Calculated properties

Within sX-LDA, C54 RuAl2 (+1.2% [010] uniaxial strain) is found to have a calculated minimum direct band gap of 1.403 eV. ZrTi3Ge2 (space group Fmm2) (+0.8% [100] uniaxial strain) was studied in LDA, where its mean density of states in a window of roughly ±0.2 eV centred on E_F equals 0.640 states/eV per atom. TaSi2 (space group C2/m) (-1% uniaxial strain along [001]) was studied in LDA, where its mean density of states in a window of roughly ±0.2 eV centred on E_F equals 0.571 states/eV per atom. YMn3Zn9 (space group C2/m) was studied in HSE06 (remark: not the ground state), where its calculated VBM–CBM gap equals 0.00 eV. Within r2SCAN, LaCdPS (space group R-3m) (+1.8% shear strain between [0001] and [1-100]) is found to have a directionally averaged hole effective mass (harmonic mean) of 0.937 mₑ, an E_strained − E_unstrained of 0.796 meV/atom and a τ of 0.565 GPa. Within DD-RSH-CAM, C7H10O5 (space group P21) is found to have a calculated minimum direct band gap of 9.873 eV. PtNi3 (space group I4/mmm) (spin-restricted) was studied in r2SCAN, where its mean atomic volume equals 11.7 Å³/atom. wurtzstannite Cu2ZnGeS4 (-1.6% [010] uniaxial strain) was studied in HSEsol, where its calculated minimum direct band gap equals 1.750 eV. As measured, unstrained Cu2ZnGeS4 (Pmn21) has a smallest direct gap of 2.38 eV (300 K, electrolyte electroreflectance). Within r2SCAN, MgCu2SiSSe3 (space group Cm) (-0.8% biaxial strain in the (001) plane) is found to have a mean atomic volume of 20.9 Å³/atom. Si3Ge5O16 (space group P1) (6 GPa) was studied in r2SCAN, where its first-shell Si bond distance (max.) equals 1.632 Å and its relative change in volume ΔV/V_0 equals -6.755 %. Within HSE06, Cd5S4Te (space group I-4) is found to have a calculated minimum direct band gap of 1.873 eV and a directionally averaged hole effective mass (harmonic mean) of 0.378 mₑ. When CdS0.8Te0.2 (alloy, wurtzite, P63mc) is measured, the optical gap is 2.0 eV (film, direct allowed transition, optical transmission). B6As5Sb (space group Pm) was studied in LDA, where its directionally averaged hole effective mass (harmonic mean) equals 0.244 mₑ. Within PBEsol, Ba2PbS3 (space group P-3m1) is found to have a mean atomic volume of 29.7 Å³/atom. MgHg2S2Se (space group C2) was studied in rev-vdW-DF2, where its directionally averaged hole effective mass (harmonic mean) equals 0.637 mₑ. Within r²SCAN+rVV10, WSe2 (space group P-3m1) (8 GPa) is found to have a mean density of states in a window of roughly ±0.2 eV centred on E_F of 0.379 states/eV per atom, an average v_F of 4.732 10⁵ m/s and an enthalpy with the P-6m2 phase taken as zero of 179.6 meV/atom. Within r2SCAN, Ru3PdGa4 (space group R-3m) is found to have a mean density of states in a window of roughly ±0.2 eV centred on E_F of 0.283 states/eV per atom. Zn5NiSe8 (space group F-43m) was studied in PBEsol, where its formation energy from the elements equals -0.25 eV/atom. Within PBEsol, Cd3Zn4SSe6 (space group Cm) (-0.75% uniaxial strain along [010]) is found to have a mean atomic volume of 24.2 Å³/atom. Mo2SSe3 (space group P3m1) was studied in GFN1-xTB (tight binding) (remark: doubtful: it relaxed to a cell whose proportions differ from the given one's by over 8%), where its G_H equals 21.35 GPa, its E_VRH equals 55.60 GPa, its elastic constant C11 equals 131.9 GPa, its elastic constant C12 equals 33.63 GPa and its elastic constant C13 equals 9.80 GPa. Within PBEsol, Sc2V3Rh (space group R-3m) is found to have a lowest zone-centre optic mode frequency (negative when imaginary) of 103.9 cm-1. Within PBEsol, GeSi7 (space group I-42m) is found to have a calculated VBM–CBM gap of 0.37 eV. Sb4SSeTe4 (space group Cm) was studied in PET-MAD-S 1.6+D3(BJ) (machine-learned potential), where its G_H equals 18.79 GPa, its E_VRH equals 47.42 GPa and its VRH Poisson's ratio equals 0.262. Within HSE06, Ga2AlN2P (space group P3m1) (20 GPa) is found to have a calculated VBM–CBM gap of 0.00 eV. Within HSE06, MnLi2SiTe4 (space group I-42m) (lattice fixed to that of MgLi2SiTe4) is found to have a net magnetic moment μ of 0.62 μB/atom. Within r2SCAN, La3Ag2NiGa2Sn (space group Amm2) is found to have a mean density of states in a window of roughly ±0.4 eV centred on E_F of 0.612 states/eV per atom. CoNiIn2 (space group P3m1) (lattice fixed to that of AgNiIn2) was studied in PBEsol, where its mean density of states in a window of roughly ±0.2 eV centred on E_F equals 1.347 states/eV per atom, its near-E_F spin polarization equals -66.63 % and its max. atomic spin moment m_s equals 1.632 Bohr magnetons. CaGeTe2 (space group P4/mmm) was studied in TASK, where its directionally averaged hole effective mass (harmonic mean) equals 0.071 mₑ. H2MnO2 (space group C2/m) was studied in LDA, where its max. atomic spin moment m_s equals 4.792 Bohr magnetons. In experiments on H2MnO2 (trigonal, P-3m1), the ordered moment is 4.9 μB (for Mn, 4.2 K). Within SevenNet-0 (machine-learned potential), AuCu4NiSn2 (space group Amm2) is found to have a lowest zone-centre optic mode frequency (negative when imaginary) of 53.61 cm-1. Within LDA, LuTlSe2 (space group R-3m) is found to have a calculated VBM–CBM gap of 0.64 eV. O2IF (space group Cc) was studied in r²SCAN+D3(BJ) (remark: doubtful: two programs disagree under rev-vdW-DF2), where its mean atomic volume equals 15.3 Å³/atom. CoPdNi4 (space group C2/m) was studied in HSE06 (remark: doubtful: the cells may be in different spin or electronic states, so their differences needn't come from the stated change), where its mean density of states in a window of roughly ±0.2 eV centred on E_F equals 0.315 states/eV per atom, its near-E_F spin polarization equals -30.74 % and its max. atomic spin moment m_s equals 2.105 Bohr magnetons.